Computed values

[r²SCAN] HfSi5N8 in Pm, point defect Ce_Si (site 5 of 5), 1 of 15 replaced (remark: doubtful: it includes the strain energy of another functional's geometry): substitutional energy = 1.93 eV
[PBE+D3(BJ)] Si2GeN4(010) surface in P21/m, t_film = 7.4 Å: VBM depth below vacuum = 5.82 eV
[rSCAN] NiSi2 in Fm-3m: DOS within ~0.4 eV of EF = 0.265 states/eV per atom
[r²SCAN+SOC] CaPtGa in Pnma: DOS within ~0.4 eV of EF = 0.503 states/eV per atom
[GGA-PBEsol] TiTaC2 in R-3m: cell volume per atom = 10.5 Å^3/atom
[r²SCAN] InGa2P2As(010) surface in Cm, t_film = 8.0 Å: VBM depth below vacuum = 5.44 eV
[LDA] perovskite MgGeO3 in Pnma: cell volume per atom = 9.2 Å^3/atom; vs observed: MgGeO3 (C2/c): volume 10.88 Å³/atom (293 K, diffraction)
[PET-MAD-S 1.6+D3(BJ) (machine-learned potential)] In2TeSe in P3m1: compression modulus = 27 GPa